Q: What does GFN1-xTB (tight binding) give for zincblende gallium(III) phosphide?
A: The Vickers hardness (empirical estimate) is 5.972 GPa, the longitudinal speed of sound in a polycrystal is 5.718 km/s, the transverse speed of sound in a polycrystal is 3.264 km/s and the elastic Debye temperature is 382.4 K.
Measurements on GaP (F-43m) find a Knoop hardness of 945 kgf/mm² (300 K), a longitudinal speed of sound of 6.3 km/s, a transverse speed of sound of 3.75 km/s and a Debye temperature of 446 K (sphalerite).

Q: What does PET-MAD-S 1.6 (machine-learned potential) give for diamond cubic elemental silicon (space group Fd-3m)?
A: The Vickers hardness (empirical estimate) is 8.457 GPa, the longitudinal speed of sound in a polycrystal is 8.355 km/s, the transverse speed of sound in a polycrystal is 4.923 km/s and the elastic Debye temperature is 596.5 K.
As measured, it has a microindentation hardness of 11.28 GPa, a longitudinal speed of sound of 9.1 km/s, a transverse speed of sound of 5.4 km/s and a Debye temperature of 645 K (compiled low-temperature limit).

Task: estimate the GFN1-xTB (tight binding) result for α-germanium.
Answer: Vickers hardness (empirical estimate) 4.922 GPa, longitudinal speed of sound in a polycrystal 4.776 km/s, transverse speed of sound in a polycrystal 2.567 km/s and elastic Debye temperature 294.3 K
Experiment gives it a Knoop hardness of 780 kgf/mm² (diamond, 300 K), a longitudinal speed of sound of 5.18 km/s (293 K), a transverse speed of sound of 3.1 km/s (293 K) and a Debye temperature of 362 K (below 4 K).

Q: What does RPBE+D3 give for zincblende gallium(III) antimonide?
A: The Vickers hardness (empirical estimate) is 4.458 GPa, the longitudinal speed of sound in a polycrystal is 4.040 km/s, the transverse speed of sound in a polycrystal is 2.342 km/s and the elastic Debye temperature is 250.3 K.
Measurements on GaSb (F-43m) find a microindentation hardness of 4.48 GPa, a longitudinal speed of sound of 4.3 km/s, a transverse speed of sound of 2.52 km/s and a Debye temperature of 266 K (zincblende, 300 K).